DFT results

HSE06, corrected for spin-orbit coupling gives Hg2Pt (P4/mmm) a formation enthalpy of -0.22 eV per atom. In experiments on it, the formation enthalpy is -44.4 kJ/mol, or -0.1534 eV/atom (quoted).
vdW-DF-cx predicts that GeP4Rb4S12 (C2/c) has a formation enthalpy of -0.71 eV per atom.
r2SCAN+rVV10, corrected for spin-orbit coupling predicts that CdCsInTe3 (C2/c) has a formation enthalpy of -0.78 eV per atom.
r2SCAN gives Na2Zn3(SeO3)4 (C2/c) a formation enthalpy of -1.31 eV per atom.
PBE predicts that lacunar spinel GaMo4S8 (F-43m) has a formation enthalpy of -0.79 eV per atom.
LDA gives spinel mercury thioindate a formation enthalpy of -0.52 eV per atom.
PBEsol predicts that K2Mn(SO4)2·2H2O (P-1) has a formation enthalpy of -1.55 eV per atom. Experiment gives K2Mn(SO4)2(H2O)2 (phase not stated) a formation enthalpy of -743.7 kcal/mol (298 K).
optB88-vdW gives MgS (magnesium sulphide) (F-43m) a formation enthalpy of -1.60 eV per atom. When MgS (Fm-3m) is measured, the formation enthalpy is -1.83 eV/atom (298 K).
r2SCAN+rVV10 predicts that Cs2Sb (Pnma) has a formation enthalpy of -0.62 eV per atom.
vdW-DF-cx predicts that WOCl4 (tungsten(VI) oxytetrachloride) (I4) has a formation enthalpy of -1.33 eV per atom. Measurements on it find a formation enthalpy of -671.11 kJ/mol (single crystal, 298.15 K, solution calorimetry).
PBEsol predicts that calcite-type gallium orthoborate (R-3c) has a formation enthalpy of -2.20 eV per atom.
LAK gives Si3Y5 (P6_3/mcm) a formation enthalpy of -0.71 eV per atom.